Computed values

Q: What does RPBE give for In2AuSb3 in Cm (Cm order)?
A: The theoretical bandgap energy is 0.00 eV.

Q: What does LDA give for MoFe2B4 in Immm, No. 71 (uniaxially strained by -0.5% along [010])?
A: The magnetization M is 0.18 μB per atom.

Q: What does MACE-MPA-0 (machine-learned potential) give for geikielite (MgTiO3) in R-3 (remark: without LO-TO splitting)?
A: The highest phonon wavenumber at q = 0 (without LO–TO splitting) is 698 cm^-1.
In experiments on MgTiO3 (R-3), the highest zone-centre phonon is 714 cm⁻¹ (powder, 293 K, Raman spectroscopy).

Task: estimate the r²SCAN result for 51R-SiC in R3m.
Answer: formation energy per atom -0.36 eV per atom
In experiments on SiC (β, F-43m), the formation enthalpy is -65.27 kJ/mol (298.15 K).

Task: estimate the r²SCAN result for Mn2ZnS3 in C2/c, No. 15 (remark: not the ground state).
Answer: magnetization M 1.65 μB per atom

Q: What does PBE give for Li2TeO3 in Cc, No. 9 ((100) in-plane biaxial strain of +1%, no out-of-plane cell relaxation) (remark: doubtful)?
A: The harmonic mean of the directional hole effective masses is 2.270 m_0.

Task: estimate the MACE-MPA-0 (machine-learned potential) result for HfGeSi4N8 in Pm (+1.5% uniaxial strain along [010]).
Answer: strain energy 2.725 meV per atom and uniaxial tensile stress (negative in compression) 4.838 GPa

Q: What does vdW-DF-cx give for Mg2ZrGeO6 in R3 (remark: doubtful)?
A: The harmonic mean of the directional hole effective masses is 1.737 m_0.